Computed values

At the PBE+U level, CoNbF6 in P42/mcm shows a volume of 12.5 Å³/atom.

At the PET-OMAD-S (machine-learned potential) level, Mg4AgBi2Sb3 in Pm shows a volume of 27.5 Å³/atom.

At the PBEsol level, Co3 Ru1 Si4 in R3, #146 (+4.5% biaxial strain in (10-10), no Poisson relaxation) (remark: doubtful) shows an energy relative to the unstrained cell of 66.67 meV/atom.

According to PBEsol, ScInN2 in P4/mmm (remark: without LO-TO splitting) has a highest zone-center phonon of 507 cm-1.

According to PBE, Cu2 Mg1 S4 Si1 in P-3m1, #164 has a density of states within about 0.2 eV of the Fermi level of 0.428 states/eV per atom.

At the LDA level, body-centered cubic gold shows a volume of 16.9 Å³/atom. Measurements on Au (Fm-3m) find a volume of 16.88 Å³/atom (293 K, diffraction).

According to PBEsol, K1 Mo3 S3 in P63/m, #176 (-0.5% isotropic strain within the (0001) plane) has a lattice constant a of 8.684 Å, a lattice constant c of 4.397 Å, a density of 4.893 g/cm³, a mean distance to the nearest neighbour of 2.585 Å, a shortest distance from S to its first shell of neighbours of 2.458 Å and a longest distance from S to its first shell of neighbours of 2.563 Å. In the lab, unstrained K1 Mo3 S3 (P63/m) shows a = 8.76, c = 4.42 Å.

At the PW91 level, Cs4BiTaCl12 in R-3m (-1% biaxial strain in the (0001) plane) (remark: doubtful) shows an electron effective mass of 4.50 m_e.

At the revPBE level, δ-niobium nitride shows a bulk modulus of 299 GPa. In experiments on it, the bulk modulus is 319 GPa (on a polycrystal).

At the rev-vdW-DF2 level, Cl7 Ga4 in R-3m, #166 (2 GPa) shows an electron effective mass of 0.60 m_e.

According to PBEsol, Hf1 O4 V1 in Cm, #8 has a magnetic moment of 0.17 μB/atom.

At the PBE level, YTi3N4 in Pm-3m shows a lowest optical phonon at the zone centre (negative if imaginary) of 158.5 cm⁻¹.

According to PET-OMat-S (machine-learned potential), Au1 Bi2 Ni1 Sn6 in P2, #3 has a shear modulus (Hill average) of 12.96 GPa, a Young's modulus (Hill average) of 35.69 GPa, a Poisson's ratio (Hill average) of 0.377, a longitudinal speed of sound in a polycrystal of 2.722 km/s, a transverse speed of sound in a polycrystal of 1.211 km/s and an elastic Debye temperature of 137.3 K.

At the PBE+D3(BJ) level, α-quartz silica in P3221, #154 (+1.5% biaxial strain in (11-20), no Poisson relaxation) shows an energy relative to the unstrained cell of 2.009 meV/atom and a mean in-plane stress, positive in tension of 1.615 GPa.

According to PBEsol, Co2 Fe2 Ni1 Pt1 in Amm2, #38 (+1.2% isotropic strain within the (010) plane) has a magnetic moment of 1.59 μB/atom.

According to LDA, copper(I) sulfide in Pn-3m, #224 (+1.5% isotropic strain within the (001) plane) has an energy relative to the unstrained cell of 0.007 meV/atom and a mean in-plane stress, positive in tension of 0.058 GPa.

At the PBEsol level, O6 Te1 W1 in P4/mmm, #123 shows a formation energy of -1.45 eV/atom.

At the PBE level, KScTi2O6 in P4/mmm shows a hole mass (harmonic mean over directions) of 1.442 m_e, an elastic constant C11 of 273.2 GPa, an elastic constant C12 of 125.1 GPa, an elastic constant C13 of 103.1 GPa and an elastic constant C33 of 375.3 GPa.

At the WC level, B1 C1 Ti1 W1 in R3m, #160 (remark: doubtful: it includes the strain energy of another functional's geometry) shows a formation energy of -0.55 eV/atom.

At the PBEsol level, Pt3 Si7 in Im-3m, #229 (remark: doubtful: it includes the strain energy of another functional's geometry) shows a formation energy of -0.22 eV/atom.

At the PET-OMat-S (machine-learned potential) level, In1 N2 Y1 in R-3m, #166 shows a bulk modulus of 155 GPa.

At the PBE+D3(BJ) level, Mo1 Pt1 S4 in P-6m2, #187 shows a density of 6.465 g/cm³, a mean distance to the nearest neighbour of 2.419 Å, a lattice constant a of 3.246 Å, a lattice constant c of 11.80 Å and a mean distance from the Pt site to its 6 nearest neighbours of 2.414 Å.

At the r2SCAN level, Ba2 O6 Ti1 Zr1 in P4/mmm, #123 (+2% [001] uniaxial strain) (remark: doubtful) shows a hole mass (harmonic mean over directions) of 1.332 m_e.

According to PBE, BaInSb in I41md (on the lattice of BaInAs) has a density of states within about 0.2 eV of the Fermi level of 0.318 states/eV per atom.